crystal	space group	case	theory	remark	result	expt.
LaCu3S3	R-3c	-	HSE06+D3	-	mean atomic volume 16.8 Å³/atom	-
Ba<sub>2</sub>LaO<sub>3</sub>	#71	-	r²SCAN+rVV10	-	net spin moment 0.00 Bohr magnetons per atom	-
Hf<sub>4</sub>TaN<sub>4</sub>	#87	-	r2SCAN	-	compression modulus 263 GPa	-
NiRh<sub>2</sub>O<sub>4</sub> (nickel rhodite)	#74	-	r²SCAN+U	-	enthalpy of formation -1.01 eV atom⁻¹	-
TiTaW2C4	R-3m	-	PBEsol	-	G 238 GPa; elastic modulus 582 GPa	-
LaZnAsO	#166	-	HSE06	-	enthalpy of formation -1.98 eV atom⁻¹	-
In<sub>31</sub>Bi<sub>29</sub>O(001)	#8	-	r2SCAN	on the InBi14 side of (001), O next to In, H to In and O	r2SCAN activation energy for dissociation of adsorbed H<sub>2</sub>O 0.22 eV; H<sub>2</sub>O dissociation TS energy (r2SCAN) -0.33 eV	-
Hg<sub>3</sub>Ge<sub>20</sub>Si<sub>3</sub>	#223	-	HSE06	-	calculated min. direct gap 1.38 eV; calculated E<sub>g</sub> (with SOC) 0.98 eV	-
chalcopyrite zinc germanium phosphide	-	-	a fit to the RPA's screening (on r²SCAN's bands)	-	inverse screening length 1.25 Å⁻¹	-
SnGeClF<sub>3</sub>	#39	-	HSE06	-	calculated VBM–CBM gap 4.57 eV	-
SiC (silicon carbide)	#58	-	HSE06	-	calculated min. direct gap 3.75 eV	SiC (3C, F-43m): smallest direct gap 6.0 eV (298 K)
CsTi<sub>2</sub>W<sub>8</sub>Si<sub>20</sub>N<sub>40</sub>	#6	-	r2SCAN	the magnetic order is undecided	net spin moment 0.01 Bohr magnetons per atom	-
NaGaO2	Pna21	(100) surface	r²SCAN+rVV10	-	E<sub>vac</sub> − E<sub>VBM</sub> 5.17 eV	-
CsMgF<sub>3</sub> (cesium magnesium fluoride)	#221	-	a hybrid's calculation of manganese's light (HSE06 ΔSCF on r²SCAN+U's structure, scaled to measurement)	-	Mn²⁺ emission energy 2.33 eV	-
Ca2AlAsO6	P21/c	-	r2SCAN	-	electronic part of the relative permittivity at the r²SCAN level 3.71	-
Cs6Ga12Ge13Si4Sb5	F-43m	(311) surface	r²SCAN+rVV10	-	E<sub>surf</sub> 0.70 J/m^2	-
HfTi<sub>2</sub>Mo<sub>3</sub>C<sub>6</sub>(11-22)	#193	-	r2SCAN	-	E<sub>surf</sub> 2.69 J/m^2	-
Ge<sub>2</sub>SiN<sub>4</sub>	#11	-	DD-r²SCANH with spin-orbit coupling	-	DD-r2SCANH minimum direct gap minus fundamental gap 0.06 eV	-
Ti<sub>2</sub>Ta<sub>2</sub>C<sub>2</sub>Bi(0001)	#194	-	r2SCAN	-	E<sub>vac</sub> − E<sub>F</sub> 4.82 eV	-
CuAlTe<sub>2</sub> (copper aluminum ditelluride)	#115	-	r²SCAN+rVV10	-	net spin moment 0.00 Bohr magnetons per atom	-
Co<sub>5</sub>Rh<sub>6</sub>Si	#123	spin-unpolarized	r2SCAN	-	volumetric mass density 10.79 g/cm^3; atomization energy per atom 4.98 eV atom⁻¹; density of states at the Fermi level 1.426 per eV per atom	-
TlGa<sub>15</sub>As<sub>16</sub>(321)	#217	-	r2SCAN	perhaps lowered by a distortion	E<sub>surf</sub> 0.89 J/m^2	-
AlGe<sub>8</sub>	#12	-	r2SCAN	-	compression modulus 67 GPa	-
Fr<sub>6</sub>ScSb<sub>3</sub>	#11	-	r²SCAN+rVV10	-	net spin moment 0.00 Bohr magnetons per atom	-